First-principles data

Calculations on CoNiLa$_2$O$_6$ [#148] with r2SCAN yield a modulus of rigidity of 76 GPa and an elastic modulus of 200 GPa.

Calculations on KBa4B3N6 [Im-3m] with r2SCAN yield a modulus of rigidity of 31 GPa and an elastic modulus of 80 GPa.

With r2SCAN+U, we obtain for Nb$_2$Sn$_3$Ni$_3$Li$_4$O$_{16}$ [#8] a modulus of rigidity of 67 GPa and an elastic modulus of 173 GPa.

With r2SCAN+U, we obtain for K$_2$Mn$_7$Fe$_4$O$_{22}$H$_2$ [#12] a modulus of rigidity of 73 GPa and an elastic modulus of 186 GPa.

Calculations on AlIrMn$_3$ [#19] with r2SCAN yield a modulus of rigidity of 77 GPa and an elastic modulus of 193 GPa.

With r2SCAN, we obtain for Al$_4$Co$_3$Mn [#123] a modulus of rigidity of 105 GPa and an elastic modulus of 252 GPa.

With PBEsol, we obtain for FeThC [#131] a modulus of rigidity of 51 GPa and an elastic modulus of 139 GPa.

With PBEsol, we obtain for Ru$_2$WSc [#225] a modulus of rigidity of 74 GPa and an elastic modulus of 201 GPa.

Calculations on Ni$_4$Co$_3$ [#63] with r2SCAN yield a modulus of rigidity of 97 GPa and an elastic modulus of 255 GPa.

With r2SCAN, we obtain for TlIn3S5 [C2/m] a modulus of rigidity of 17 GPa and an elastic modulus of 44 GPa.

With r2SCAN+rVV10, we obtain for Fr2SbH [I4mm] a modulus of rigidity of 3 GPa and an elastic modulus of 8 GPa.

Calculations on SnNi$_2$PbO$_6$ [#146] with r2SCAN+U yield a modulus of rigidity of 78 GPa and an elastic modulus of 204 GPa.

With r2SCAN+rVV10, we obtain for NaInTe2 [I-42d] a modulus of rigidity of 5 GPa and an elastic modulus of 14 GPa.

With r2SCAN, we obtain for Fe2SiO4 [C2/m] a modulus of rigidity of 80.2 GPa and an elastic modulus of 207 GPa. In the lab, Fe2SiO4 (Pnma) shows a Young's modulus of 141 GPa (296 K, from the bulk modulus and Poisson's ratio measured by Chung). In the lab, Fe2SiO4 (olivine, Pnma) shows a shear modulus of 50.9 GPa (single crystal, 298 K, Hill average of single-crystal constants, resonance).

With r2SCAN, we obtain for PdTi4N3 [P63/mmc] a modulus of rigidity of 89.8 GPa and an elastic modulus of 239 GPa.

Calculations on V$_2$GaO$_4$ [#15] with r2SCAN+U yield a modulus of rigidity of 78 GPa and an elastic modulus of 205 GPa.

With r2SCAN, we obtain for B20 FeGe a modulus of rigidity of 66 GPa and an elastic modulus of 164 GPa.

With r2SCAN, we obtain for Zr3Os3BeSi2 [P-62m] a modulus of rigidity of 122 GPa and an elastic modulus of 307 GPa.

Calculations on Mo$_2$Nb$_2$Ba$_3$O$_{12}$ [#15] with r2SCAN yield a modulus of rigidity of 109 GPa and an elastic modulus of 273 GPa.

Calculations on Li$_3$Be$_2$PO$_4$F$_4$ [#82] with r2SCAN yield a modulus of rigidity of 32 GPa and an elastic modulus of 80 GPa.

Calculations on GaCoMn$_2$Sc$_2$ [#12] with r2SCAN yield a modulus of rigidity of 64 GPa and an elastic modulus of 156 GPa.

Calculations on CuSi2O5 [Pmma] with r2SCAN+U yield a modulus of rigidity of 35 GPa and an elastic modulus of 86 GPa.

Calculations on YMnScAlO6 [P31m] with r2SCAN yield a modulus of rigidity of 89 GPa and an elastic modulus of 230 GPa.

Calculations on Fe9Sn [P4/mmm] with r2SCAN yield a modulus of rigidity of 60 GPa and an elastic modulus of 156 GPa.

Calculations on Al$_2$Mn$_5$Nb$_3$ [#87] with r2SCAN yield a modulus of rigidity of 61 GPa and an elastic modulus of 155 GPa.

With r2SCAN, we obtain for Th$_4$FeCoC$_4$H$_2$ [#47] a modulus of rigidity of 80 GPa and an elastic modulus of 202 GPa.

Calculations on CdBr2 [I41/amd] (no spin) with r2SCAN+rVV10 yield a modulus of rigidity of 11.1 GPa and an elastic modulus of 28.5 GPa.

Calculations on LiCuO2 [C2/m] with r2SCAN+U+rVV10 yield a modulus of rigidity of 53 GPa and an elastic modulus of 134 GPa.

Calculations on Nb$_3$YO$_6$ [#189] with r2SCAN yield a modulus of rigidity of 102 GPa and an elastic modulus of 256 GPa.

With r2SCAN, we obtain for TiFe2 [P63/mmc] a modulus of rigidity of 88 GPa and an elastic modulus of 220 GPa.

With r2SCAN, we obtain for Nb$_3$Cr$_2$N$_6$ [#193] a modulus of rigidity of 139 GPa and an elastic modulus of 349 GPa.

Calculations on RhMnB [#62] with r2SCAN yield a modulus of rigidity of 90 GPa and an elastic modulus of 235 GPa.